Simulation summary

Calculations on the (010) surface of Fe-Co-Ni compound FeCoNi (No. 44) (7.0 Å slab) with PBE (remark: doubtful: it includes the strain energy of another functional's geometry) yield a surface energy of 2.36 J/m².

With PBE, we obtain for Li2Ag (R3m) a bulk modulus of 31 GPa.

Calculations on the (010) surface of GeHfO4 (No. 11) (7.8 Å slab) with PBEsol yield a mean distance to the nearest neighbour of 1.811 Å, a distance between the film's outermost nuclei of 6.160 Å and a shortest distance between two atoms of 1.732 Å.

With PBEsol, we obtain for the (010) surface of Ir-Pt compound IrPt (No. 59) (11.6 Å slab) a work function of 5.69 eV.

With PBE+D3(BJ), we obtain for hafnium molybdenum sulfide (HfMoS4) (No. 187) a density of states within about 0.4 eV of the Fermi level of 0.153 states/eV per atom.

With WC, we obtain for aluminum indium oxide (AlInO3) (No. 161) a theoretical band gap of 2.20 eV.

Calculations on the (001) surface of yttrium niobium oxide (YNbO4) (No. 13) (5.3 Å slab) with HSE06@PBE yield a theoretical band gap of 6.08 eV. When bulk YNbO4 (C2/c) is measured, the band gap is 4.4 eV (transmittance).

With PBEsol, we obtain for the (110) surface of Pd (6.9 Å slab) a surface energy of 1.96 J/m². In experiments on Pd (fcc, Fm-3m), the mean surface energy is 2.1 J/m².

Calculations on Ca3La3Pb2 (R-3m) with r2SCAN yield a lattice constant a of 7.085 Å and a lattice constant c of 18.18 Å.

Calculations on W with CHGNet 0.3.0 (machine-learned potential) yield a volume of 16.2 Å³ per atom. Measurements on it find a volume of 15.85 Å³/atom (diffraction).

With HSE06@PBE, we obtain for the (001) surface of magnesium carbide (MgC2) (No. 139) (8.4 Å slab) a theoretical band gap of 3.88 eV.

With WC, we obtain for the (10-10) surface of hcp Al (P63/mmc) (14.8 Å film) (remark: doubtful: it includes the strain energy of another functional's geometry) a surface energy of 0.93 J/m². In experiments on Al (Fm-3m), the mean surface energy is 1.1 J/m² (300 K, approximate).

With LDA, we obtain for AgNbO3 (P4/mbm) a volume of 11.7 Å³ per atom. As measured, AgNbO3 (Pbcm) has a volume of 12.15 Å³/atom (292 K, diffraction).

With PBEsol, we obtain for TaNbN2 (P-6m2) a formation energy of -1.32 eV per atom.

With PBEsol, we obtain for the (001) surface of barium silicide (BaSi) (No. 63) (4.1 Å slab) a density of states at the Fermi level of 1.043 states/eV per atom.

With PBEsol, we obtain for the (110) surface of B2 CoFe (No. 221) (7.9 Å slab) a density of states within about 0.2 eV of the Fermi level of 0.674 states/eV per atom, a spin polarisation near the Fermi level of -56.79 % and a largest spin moment on one atom of 2.837 μB.

With PBE, we obtain for the (11-20) surface of sodium tantalum niobium oxide (Na2TaNbO6) (No. 148) (5.5 Å slab) a theoretical smallest direct gap of 3.506 eV.

Calculations on C2GeSi5Sn2 (No. 44) with r2SCAN (remark: doubtful: it includes the strain energy of another functional's geometry) yield a formation energy of 0.51 eV per atom.

With LDA, we obtain for indium gallium aluminum oxide (In2GaAlO6) (No. 8) a mean electron effective mass of 0.24 electron masses.

With PBE, we obtain for the (100) surface of ruthenium nickel germanide (RuNiGe2) (No. 4) (14.1 Å slab) a surface energy of 1.40 J/m².

Calculations on AgAlSSe (No. 24) with r2SCAN (remark: doubtful: it includes the strain energy of another functional's geometry) yield an energy of mixing from AgAlSe2 and AgAlS2 in the I-42d structure of 4.746 meV/atom.

With r2SCAN, we obtain for chalcopyrite AgInSe2 (No. 122) a lattice constant a of 6.151 Å, a lattice constant c of 11.88 Å, a density of 5.627 g/cm³, a mean distance to the nearest neighbour of 2.621 Å and a shortest distance between two atoms of 2.609 Å. Experimentally, it has a = 6.102, c = 11.69 Å (chalcopyrite, 298 K) and a density of 5.81 g/cm³ (chalcopyrite, X-ray).

Calculations on the (110) surface of zinc blende GeSi (hydrogen-terminated film, 9.9 Å thick) with LAK yield a theoretical band gap of 1.69 eV. As measured, Si0.5Ge0.5 (alloy, amorphous) has an optical gap of 1.45 eV (film, hydrogenated a-Si,Ge:H, about 50 at.% Ge, glow discharge, Tauc plot).

Calculations on a neutral vacant Si site (Va_Si) (site 1 of 4) in GeN4Si2 (No. 6) (28 atoms per supercell) with PBEsol (remark: doubtful: the moment doesn't fit the electron count, so bands are partly filled on this k-mesh) yield a theoretical widest gap near the Fermi level of 2.753 eV and a theoretical gap between filled and empty levels of 0.000 eV.

Calculations on the (001) surface of Zr (No. 225) (11.2 Å slab) with MS2 (remark: doubtful: it includes the strain energy of another functional's geometry) yield a surface energy of 1.59 J/m². When Zr (α (hcp), P63/mmc) is measured, the mean surface energy is 1.9 J/m².

Calculations on a neutral Ni-on-Si antisite defect (Ni_Si) in vanadium nickel silicide (VNiSi) (No. 216) (24 atoms per supercell) with PBEsol yield a net spin moment of the cell of 2.678 μB and a largest spin moment on one atom of 0.871 μB.

Calculations on a neutral vacant O site (Va_O) (site 2 of 2) in barium yttrium copper oxide (BaYCu2O5) (No. 123) (36-atom supercell, referenced to the pure elements) with SevenNet-0 (machine-learned potential) yield a formation energy of 0.89 eV.

With WC, we obtain for the (110) surface of CsCl-type CoGa (16.3 Å slab) (remark: doubtful: it includes the strain energy of another functional's geometry) a surface energy of 1.85 J/m².

With PET-OMat-S (machine-learned potential), we obtain for vanadium molybdenum cobalt silicide (V3MoCo4Si4) (No. 215) a volume of 13.5 Å³ per atom.

With rSCAN, we obtain for FePtNi4 (P3m1) (remark: doubtful: it includes the strain energy of another functional's geometry) a formation energy of 0.05 eV per atom.

With PBEsol, we obtain for the (001) surface of Pt-Au compound Pt3Au (No. 15) (4.6 Å slab) a work function of 5.78 eV.

With PBEsol, we obtain for the Rh-Pb compound RhPb2 (No. 140) a density of states within about 0.2 eV of the Fermi level of 0.567 states/eV per atom.